Simulation summary

[HSEsol] Cd6S2SeTe3 (space group Cm), (001) in-plane biaxial strain of +1%: calculated band gap Eg = 1.14 eV
[AM05] CuV2Ti (space group P4mm): N(E) within ~0.2 eV of EF = 1.160 states/eV per atom, mean carrier speed at the Fermi energy = 2.463 10⁵ m/s
[PET-OMat-S (machine-learned potential)] Hg2Cd4SeTe5 (space group Cm): compression modulus = 35 GPa
[GGA-PBEsol] Cr2TaNbC4 (space group P2/m): N(E) within ~0.4 eV of EF = 0.595 states/eV per atom, spin polarisation of the electronic states near the Fermi level = 35.34 %, maximum atom-resolved spin moment = 1.520 Bohr magnetons
[PET-OMat-S (machine-learned potential)] InW2C (space group P6_3/mmc): heat of formation = 0.18 eV/atom
[r²SCAN] ScYSe (space group P4/nmm), (001) in-plane biaxial strain of +0.8%: calculated band gap Eg = 0.00 eV
[GGA-PBEsol] cubic perovskite SrNbO3 (space group Pm-3m): atomic volume = 13.0 Å³/atom [experiment: SrNbO3 (Pnma): volume = 13.07 Å³/atom (diffraction)]
[PBE0] TiLi2Ag2S4 (space group I-42m): calculated minimum direct energy gap = 3.911 eV, median energy of optical transitions = 6.661 eV
[r²SCAN] SnIn2Cu2Sb (space group R3m), at the lattice parameters of Au2In2SnSb: nearest-neighbor distance averaged over all atoms = 2.860 Å, average Cu-site bond length (8 nearest neighbors) = 2.895 Å
[HSE] WIn6O12 (space group R-3): calculated band gap Eg = 3.69 eV
[r²SCAN] Sn3Ba4Ge9 (space group Cm), uniaxial strain ε = +1.6% along [001]: atomic volume = 26.9 Å³/atom
[r2SCAN+rVV10] Hf3Ni4Zn2 (space group C2/m): atomic volume = 14.6 Å³/atom
[GGA-PBEsol] Mg4SSe2Te (space group I-42m): electron effective mass m* = 0.20 m₀
[r²SCAN] ZrPd (space group P4/nmm): D_calc = 8.775 g/cc, nearest-neighbor distance averaged over all atoms = 2.773 Å, cell length a = 3.445 Å, lattice constant c = 6.305 Å, average Zr-site bond length (14 nearest neighbors) = 3.133 Å
[HSE] Ta2NbZrGe2 (space group P4mm): N(E) within ~0.2 eV of EF = 0.314 states/eV per atom
[optPBE-vdW] PdLaLi (space group P-62m): heat of formation = -0.59 eV/atom